With r²SCAN, we obtain for Cu3Mg5 (No. 65) a formation energy of -0.01 eV per atom. With r2SCAN+rVV10, we obtain for C12H16CdN2S8 (No. 12) a volume of 13.5 Å³ per atom. With HSEsol+SOC, we obtain for Al2Cu2IrPt (No. 42) a volume of 14.0 Å³ per atom. Calculations on Cr6PbSn (No. 200) (at the lattice parameters of Mo6SnPb) with GGA-PBEsol (remark: doubtful: a control may not isolate what it is meant to, or may not be quite as described) yield a density of states within about 0.2 eV of the Fermi level of 0.984 states/eV per atom. Calculations on Cu3FrS2 (No. 164) with HSE yield a mean electron effective mass of 0.46 electron masses. Calculations on germanium dioxide (No. 141) with HSE yield a volume of 10.3 Å³ per atom. When GeO2 (P42/mnm) is measured, the volume is 9.23 Å³/atom (diffraction). With DFT-LDA, we obtain for TaSe2 (P21/c) (remark: doubtful: it includes the strain energy of another functional's geometry) a formation energy of -0.62 eV per atom. With DFT-LDA, we obtain for Nb4Ta (No. 12) a density of states within about 0.2 eV of the Fermi level of 1.515 states/eV per atom. Calculations on C6H9N3S2 (P21) (at 1.5 GPa) with PET-MAD-S 1.6+D3(BJ) (machine-learned potential) yield a volume of 10.1 Å³ per atom. Calculations on Mn8O (No. 225) with GGA-PBEsol (remark: doubtful; without LO-TO splitting) yield a highest zone-center phonon frequency of 550 cm⁻¹. With PBE0-1/3, we obtain for La2Te2S (R-3m) (-1.5% biaxial strain in the (0001) plane) a calculated band gap of 2.68 eV. Calculations on AsCaCo2P (No. 107) with GGA-PBEsol yield a volume of 14.7 Å³ per atom.